## cotunnite (PbCl2) (Pnma), at 2 GPa
DFT (r2SCAN) results
shear modulus (Hill average): 14.17 GPa
Young's modulus (Hill average): 38.17 GPa
Poisson's ratio (Hill average): 0.347
longitudinal speed of sound in a polycrystal: 3.139 km/s
transverse speed of sound in a polycrystal: 1.520 km/s
lab value: PbCl2 (orthorhombic, Pnma) at ambient pressure: shear modulus 10.24 GPa (single crystal, 298 K, isotropic Hill average from single-crystal elastic constants, Brillouin scattering), Poisson's ratio 0.342 (single crystal, 298 K, isotropic Hill average from single-crystal elastic constants, Brillouin scattering), longitudinal speed of sound 2.698 km/s (298 K, isotropic Hill average from single-crystal constants, Brillouin scattering elastic constants), transverse speed of sound 1.323 km/s (298 K, isotropic Hill average from single-crystal constants, Brillouin scattering elastic constants)

## NaCl-type scandium monosulphide, -1.5% uniaxial strain parallel to [001]
LAK results
density of states within about 0.2 eV of the Fermi level: 0.525 states/eV per atom
mean Fermi velocity: 7.372 10⁵ m/s
energy relative to the unstrained cell: 3.940 meV/atom
uniaxial stress, positive in tension: -3.983 GPa

## GaAlPBi (Pmm2, orthorhombic), with the lattice vectors of GaAlPSb
AM05 results
theoretical band gap: 0.00 eV

## H$_{4}$NF-I, at p = 6 GPa
DFT-PBEsol results
volume: 8.1 Å³/atom
lab value: H4NF (P63mc) at ambient pressure: volume 10.17 Å³/atom (diffraction)

## PbSi3Ge4 (P3m1)
r2SCAN+SOC results
volume: 23.5 Å³/atom

## La$_{4}$Au$_{3}$Ge (Pmm2, orthorhombic)
hybrid DFT (HSE06) results
energy of formation: -0.84 eV/atom

## ordered Si$_{0.5}$Ge$_{0.5}$ (P-3m1, trigonal), biaxially strained by +1.5% in the (0001) plane
DFT-PBEsol results
energy relative to the unstrained cell: 5.590 meV/atom
mean in-plane stress, positive in tension: 2.777 GPa

## CsInBiH (P3m1, trigonal)
SG4 results
remark: without LO-TO splitting
top optical phonon: 1381 cm-1

## ordered AgGaTe$_{0.5}$Se$_{1.5}$ (C2, monoclinic)
hybrid DFT (HSE06) results
density: 5.636 g/cm³
mean distance to the nearest neighbour: 2.513 Å
lattice constant a: 12.77 Å
lattice constant b: 6.067 Å
lattice constant c: 6.179 Å
β of the conventional cell: 117.6 °

## Ti2Ag (I4/mmm), -2% uniaxial strain along [100]
DFT (LDA) results
lowest optical phonon at the zone centre (negative if imaginary): 128.1 cm⁻¹

## ordered Ga$_{0.75}$Al$_{0.25}$Sb (P-43m, cubic), at p = 4 GPa
hybrid DFT (HSE06) results
theoretical smallest direct gap: 1.362 eV

## WPd$_{2}$ (Immm, orthorhombic)
TM results
density of states within about 0.2 eV of the Fermi level: 0.564 states/eV per atom
mean Fermi velocity: 4.930 10⁵ m/s

## SrNiGeZn$_{2}$ (Cmcm, orthorhombic)
MACE-MPA-0 (machine-learned potential) results
remark: without LO-TO splitting
top optical phonon: 219 cm-1

## RbAgPbF$_{6}$ (P312, trigonal)
SevenNet-0 (machine-learned potential) results
elastic constant C44: 7.68 GPa
Poisson's ratio (Hill average): 0.345
longitudinal speed of sound in a polycrystal: 2.304 km/s
transverse speed of sound in a polycrystal: 1.122 km/s
elastic Debye temperature: 135.7 K

## BaLaAgS3 (Cmcm)
DD-r2SCANH results
theoretical band gap: 3.18 eV

## tungsten digermanide (I4/mmm, tetragonal)
hybrid DFT (HSE06) results
remark: without LO-TO splitting
top optical phonon: 283 cm-1

## SrCu$_{2}$Sn$_{2}$ (C2/m, monoclinic), +1% uniaxial strain parallel to [001]
PET-MAD-S 1.6 (machine-learned potential) results
lowest optical phonon at the zone centre (negative if imaginary): 77.88 cm⁻¹

## Zr$_{3}$S$_{3}$Se$_{2}$Te (P3m1, trigonal), biaxially strained by -0.8% in the (0001) plane
rVV10 results
remark: without LO-TO splitting
top optical phonon: 319 cm-1

## Zr$_{6}$PdIn (Pm-3, cubic)
r2SCAN+SOC results
volume: 21.4 Å³/atom

## ordered Hg$_{0.25}$Cd$_{0.75}$Te (Pmm2, orthorhombic)
PET-MAD-S 1.6 (machine-learned potential) results
volume: 35.3 Å³/atom

## anti-NiAs-type rhodium monoboride
DFT (LDA) results
volume: 9.8 Å³/atom

## ordered Mo$_{0.75}$W$_{0.25}$S$_{3}$ (P4, tetragonal)
HSE06+D3 results
remark: doubtful: the cell and its end members may not have kept one structure
energy of mixing from WS3 and MoS3 in the P4/ncc structure: -1.267 meV/atom

## Pd$_{2}$Ga$_{3}$ (P-3m1, trigonal)
HSE03 results
lowest optical phonon at the zone centre (negative if imaginary): 96.36 cm⁻¹

## KNbO$_{2}$ (R3m, rhombohedral)
DFT-PBEsol results
energy of formation: -2.22 eV/atom

## iridium monoboride (P4/nmm, tetragonal)
DFT-PBEsol results
volume: 10.5 Å³/atom

## FeRh$_{2}$In (P4/mmm, tetragonal), at p = 6 GPa
DFT (LDA) results
net moment: 1.03 μB/atom

## Ge$_{8}$SiC (Imm2, orthorhombic), under biaxial strain of -3.6% in the (001) plane, other dimensions fixed
PET-OMAD-S (machine-learned potential) results
energy relative to the unstrained cell: 32.50 meV/atom
mean in-plane stress, positive in tension: -7.896 GPa

## Zr$_{4}$C$_{5}$ (I4/m, tetragonal)
SCAN results
remark: doubtful: it includes the strain energy of another functional's geometry
energy of formation: -0.15 eV/atom

## MnRu$_{2}$Sb (Fm-3m, cubic)
TM results
volume: 14.7 Å³/atom

## AgZrSe$_{2}$ (P-3m1, trigonal)
PET-MAD-S 1.6 (machine-learned potential) results
lowest optical phonon at the zone centre (negative if imaginary): 61.17 cm⁻¹

## Ti6Cd2Cu (Fmmm)
AM05 results
theoretical band gap: 0.00 eV

## BaSrAuP (F-43m, cubic)
PET-MAD-S 1.6 (machine-learned potential) results
lowest optical phonon at the zone centre (negative if imaginary): 71.29 cm⁻¹
mean lattice thermal conductivity at 300 K: 1.071 W/(m K)
mean lattice thermal conductivity at 300 K with a single isotope of each element: 1.072 W/(m K)